DFT results

DFT-r2SCAN gives Cr3RuO6 (space group C2) a shear elastic modulus of 113 GPa and a tensile modulus of 294 GPa.
an estimate of Ce³⁺'s light (PBEsol ΔSCF and a learned potential's force constants, scaled to measurement) gives Ba8Sr8Y8Al5Si3O37N3 (space group No. 1) (site: Y1) an estimated E_em (Ce³⁺, 5d→4f) of 2.10 eV.
DFT-r2SCAN predicts that Sc2CoAs (space group No. 59) has a shear elastic modulus of 43 GPa and a tensile modulus of 111 GPa.
DFT-r2SCAN gives La3AuO4 (space group No. 123) a cell volume per atom of 19.9 Å³ per atom.